Simulation summary

BEEF-vdW run on antiperovskite Co₃PdN finished: mean density of states in a window of roughly ±0.2 eV centred on EF = 1.058 states/eV per atom, spin polarization ratio near the Fermi energy = -73.47 %, highest spin moment of any atom = 1.644 Bohr magnetons; vs measured: Co3PdN (Pm-3m): ordered moment 1.2 μB (film, for Co, magnetometry)
HISS run on LaIBr2 [Cmc21], -1% uniaxial strain along [100] finished: theoretical minimum direct band gap = 4.045 eV
MACE-MPA-0 (machine-learned potential) run on rock-salt scandium monoselenide [Fm3̄m, no. 225], -2% biaxial strain in the (001) plane finished: total energy per atom referenced to zero strain = 11.07 meV per atom, average in-plane stress (tensile positive) = -4.673 GPa
TASK run on MgSiPAs [I2₁2₁2₁, no. 24] finished: electron effective mass m* = 0.34 m0